Formula & Symmetry & System & Theory & Remark & V/N [Å³/atom] & observed \\
\hline
Cd6S2Se3Te & Pm & +0.8% [001] uniaxial strain & GGA-PBEsol & - & 28.0 & - \\
Al5Pt2Ta & I4/mmm & - & r²SCAN+rVV10 & - & 15.2 & - \\
RuLiCs2C6N6 & Fm-3m & - & GGA-PBEsol & - & 19.0 & - \\
BiSnAu2 & R-3m & - & GGA-PBEsol & - & 23.6 & - \\
MnBaNa2P2O8 & P-3m1 & - & GGA-PBEsol & - & 12.6 & - \\
Li2O & Pnma & -1.5% biaxial strain in the (100) plane & r²SCAN & - & 7.4 & unstrained Li2O (Fm-3m): volume = 8.22 Å³/atom (diffraction) \\
AuAg2RbS2 & C2/c & - & GGA-PBEsol & - & 27.4 & - \\
zincblende magnesium selenide & F-43m & +3% (001) biaxial strain & HSE & - & 26.6 & - \\
SrIrPd & Imma & - & HSE & - & 19.6 & - \\
NbB2 & P63/mmc & - & HSE & - & 9.7 & - \\
L12-ordered AgCu3 & - & - & PET-OMat-S (machine-learned potential) & - & 13.3 & - \\
MoNbSe4 & Cmm2 & - & GFN1-xTB (tight binding) & doubtful: it relaxed to a cell whose proportions differ from the given one's by over 8% & 18.7 & - \\
Ni3PtBa2 & R-3m & -1% [0001] uniaxial strain & GGA-PBEsol & - & 17.9 & - \\
GdAgOSe & P4/nmm & - & r²SCAN & - & 18.6 & - \\
Cu2SrGeSb2 & P-3m1 & -2% (0001) biaxial strain & r²SCAN & - & 22.6 & - \\
lithium hexafluoromolybdate(IV) & P312 & -1% (0001) biaxial strain & WC & - & 11.1 & unstrained Li2MoF6 (P42/mnm): volume = 11.21 Å³/atom (diffraction) \\